Simulation summary

At the GGA-PBEsol level, GeO4Zr [P4/nbm, No. 125] (under biaxial strain of +1% in the (001) plane) shows an average volume per atom of 10.4 Å³ per atom. Experimentally, unstrained GeO4Zr (I41/a) has a volume of 10.41 Å³/atom (diffraction).

At the GGA-PBEsol level, normal spinel Al2MgO4 (under biaxial strain of -1.5% in the (110) plane) shows an average volume per atom of 9.3 Å³ per atom. In experiments on unstrained Al2MgO4 (Fd-3m), the volume is 9.42 Å³/atom (diffraction).